Computed values

Ba2BeN2 in #139
functional: MACE-MPA-0 (machine-learned potential)
mean atomic volume: 20.5 A^3/atom

Mo2PtRh in I4/mmm
functional: r2SCAN+rVV10
mean atomic volume: 14.7 A^3/atom

Mg2HfZn3 in #123
functional: PBEsol
mean atomic volume: 17.1 A^3/atom

Na2Pd3Se4 in #69
functional: PBE0
mean atomic volume: 23.2 A^3/atom

LiSr2AgO4 in P4/mmm, +1.5% uniaxial strain along [001]
functional: HSE06
mean atomic volume: 14.0 A^3/atom

Sc3GaAlN5 in #160, -3% uniaxial strain along [0001]
functional: PET-OMat-S (machine-learned potential)
mean atomic volume: 13.1 A^3/atom

AgAl7 in C2/m
functional: r2SCAN
mean atomic volume: 16.2 A^3/atom

PbF3 in #225
functional: vdW-DF
mean atomic volume: 24.6 A^3/atom

MoTa2W3 in P-3m1
functional: EAM (force field)
mean atomic volume: 16.4 A^3/atom

NiV2Te4 in #12
functional: PBEsol
mean atomic volume: 20.2 A^3/atom

NaN3 in #12
functional: PET-OMAD-S+D3(BJ) (machine-learned potential)
mean atomic volume: 13.9 A^3/atom

BeZn3S2TeSe in #38
functional: PBEsol
mean atomic volume: 20.6 A^3/atom

ordered K2S0.5Se0.5 in #166
functional: PET-OMAD-S (machine-learned potential)
mean atomic volume: 34.8 A^3/atom

In3Ga3Al2Sb8 in R3m
functional: r2SCAN
mean atomic volume: 31.3 A^3/atom

K2HgPbO4 in #10
functional: r2SCAN
mean atomic volume: 15.9 A^3/atom

ScPdIn5 in P4/mmm
functional: PBEsol
mean atomic volume: 21.8 A^3/atom

Nb2CuCS2 in #156, -0.5% biaxial strain in the (11-20) plane
functional: r2SCAN+SOC
mean atomic volume: 14.6 A^3/atom

β-Mg2Si, -1.2% uniaxial strain along [001]
functional: r2SCAN
mean atomic volume: 21.0 A^3/atom
measured: unstrained Mg2Si (Fm-3m): volume 21.22 Å³/atom (diffraction)

NiAu2CuSn2 in #71, at 8 GPa
functional: HSE06
mean atomic volume: 16.6 A^3/atom

ReFe2In in Fm-3m
functional: r2SCAN
remark: doubtful
mean atomic volume: 14.5 A^3/atom

La2Cu3Ge in Pmm2
functional: PET-MAD-S 1.6 (machine-learned potential)
mean atomic volume: 21.5 A^3/atom

BaAlGeF in #129
functional: HSE03
mean atomic volume: 22.2 A^3/atom

FeCuN in #129, at 8 GPa
functional: HSE06
mean atomic volume: 10.3 A^3/atom

RuRhGa2 in #225
functional: LDA
mean atomic volume: 13.0 A^3/atom